First-principles data

crystal  space group  case  method  remark  result  lab value
WMo2C3  P-6m2  neutral V_W defect, 24-atom host supercell  LAK  -  electronic DOS in a window of about ±0.4 eV centered on the Fermi energy 0.263 states/eV per atom  -
CoNiCu2  Cm  Zn_Co defect (next to 2 Co, 5 Cu and 5 Ni), 1 of 6 replaced  DFT (PBE)  -  unit-cell edge length a 8.427 Å; b-axis lattice constant 2.515 Å; unit-cell edge length c 8.806 Å; ⟨dNN⟩ (dopant site, 12-fold coordination) 2.557 Å; ΔV_atom/V_atom 0.883 %  -
GdOF  R-3m  neutral Gd interstitial, 24-atom cell  DFT (PBEsol)  -  total magnetic moment per cell 64 μ_B; highest spin magnetic moment among all atomic sites 7.203 μ_B  -
Cu3ZrZn2  P-3m1  -  SevenNet-0 (machine-learned potential)  -  volume 14.6 A^3/atom  -
GeSb2Se2Te2  R3m  sheet, 1 layer  r2SCAN+SOC  doubtful  EA 4.34 eV  -
Ru2IrNi2Al5  P4mm  (110) surface, 8.4 Å film  DFT (PBE)  -  electronic DOS in a window of about ±0.2 eV centered on the Fermi energy 0.607 states/eV per atom  -
indium(III) antimonide (InSb)  -  (10-10) slab, thickness ≈ 12 Å, Bi substituted for the outermost Sb  PBE+D3  -  IP 4.06 eV  -
Hf2TiS6  C2/m  neutral V_S defect (next to 1 Hf and 2 Ti), 27-atom host supercell  r2SCAN+D3(BJ)  -  total magnetic moment per cell 1.998 μ_B; highest spin magnetic moment among all atomic sites 0.619 μ_B  -
Fe2CoMn2  I4mm  -  DFT (PBEsol)  -  electronic DOS in a window of about ±0.4 eV centered on the Fermi energy 1.136 states/eV per atom; degree of spin polarisation around EF 39.70 %; highest spin magnetic moment among all atomic sites 2.420 μ_B  -
WSi2  -  (110) film, about 9 Å thick  DFT (PBEsol)  -  electronic DOS in a window of about ±0.2 eV centered on the Fermi energy 0.483 states/eV per atom  -
TiGe3N4O2  P1  -  DFT (PBEsol)  -  volume 14.8 A^3/atom  -
ZrPtSi  Pnma  neutral V_Si defect, pure-element reservoirs, 24-atom supercell  PET-OMAD-S+D3(BJ) (machine-learned potential)  -  formation energy E_f 3.27 eV  -
CdTaVO6  Cm  -  LDA+U  doubtful: it includes the strain energy of another functional's geometry  enthalpy of mixing ΔH_mix from the C2/m end members CdV2O6 and CdTa2O6 12.51 meV/atom  -
ordered In0.5Ga0.5P0.5As0.5 (010)  Cm  6.2 Å slab  HSE06@PBE  -  EA 4.38 eV  -
Pt2Bi3P  P21  -  DFT (PBEsol)  -  density 12.75 g/cm3; average nearest-neighbor distance 2.571 Å; unit-cell edge length a 6.490 Å; b-axis lattice constant 6.469 Å; unit-cell edge length c 6.517 Å; conventional unit cell angle β 93.94 degrees  -
ordered Sn0.5Ge0.5Se  P21/m  ultrathin sheet, 4 ML  rev-vdW-DF2  -  EA 4.21 eV  -
half-Heusler TiNiSi  -  -  DFT (PBE)  doubtful  low-frequency dielectric constant 28.1  -
ordered ZnS0.5Se0.5 (11-20)  R3m  7.8 Å slab  PBE+D3(BJ)  doubtful: it includes the strain energy of another functional's geometry  E_surf 0.58 J/m2  -
orthorhombic distrontium germanide  Pnma  -  DFT (PBE)  -  volume 34.3 A^3/atom  volume 33.67 Å³/atom (diffraction)
B31 nickel monosilicide (100)  -  12.7 Å slab  DFT (PBEsol)  -  WF 4.87 eV  NiSi (Pnma): work function 4.82 eV
NiAg2  Fmmm  -  DFT (PBE)  -  volume 15.5 A^3/atom  -
ordered Ta0.5Nb0.5Se4  P422  -  DFT-LDA  doubtful: it includes the strain energy of another functional's geometry  enthalpy of formation -0.54 eV atom⁻¹  -
1T-chromium ditelluride  -  -  DFT-LDA  -  magnetic moment per atom 0.79 Bohr magnetons per atom  saturation moment per atom 0.7 μB (magnetisation)
GeBi2S2Te2  R3m  sheet, 2 layers  r2SCAN+rVV10  doubtful  EA 5.33 eV  -
Mo3InSe3  P63/m  -  DFT-LDA  -  volume 20.5 A^3/atom  -
ordered Sc0.5In0.5N (11-20)  P3m1  3.5 Å slab  DFT (PBEsol)  -  EA 2.97 eV  -
Hf3Nb5C8  Amm2  -  PET-MAD-S 1.6 (machine-learned potential)  -  enthalpy of formation -0.87 eV atom⁻¹  -
B20 ruthenium monosilicide  -  -  PBE0  -  calculated widest gap in the density of states around EF 1.705 eV; calculated energy gap between occupied and unoccupied states 1.705 eV  band gap 0.26 eV (electrical transport)
WSiC2  P3m1  neutral Cu_i defect, pure-element reservoirs, 36-atom supercell  MACE-MPA-0 (machine-learned potential)  doubtful  formation energy E_f 2.60 eV  -
TiAsCl  -  neutral Cl vacancy in a sheet, 36-atom cell  DFT (PBEsol)  -  z_max − z_min of the atomic positions 3.164 Å; mean outward NN displacement Δr around the defect 0.286 Å; largest host-atom relaxation distance 0.320 Å  -
AgCrS2  R3m  (11-20) surface, 7.1 Å film  DFT (PBE)  -  highest spin magnetic moment among all atomic sites 2.697 μ_B  -
hcp yttrium (10-10)  P63/mmc  12.5 Å slab  DFT (PBEsol)  -  electronic DOS in a window of about ±0.2 eV centered on the Fermi energy 1.877 states/eV per atom  -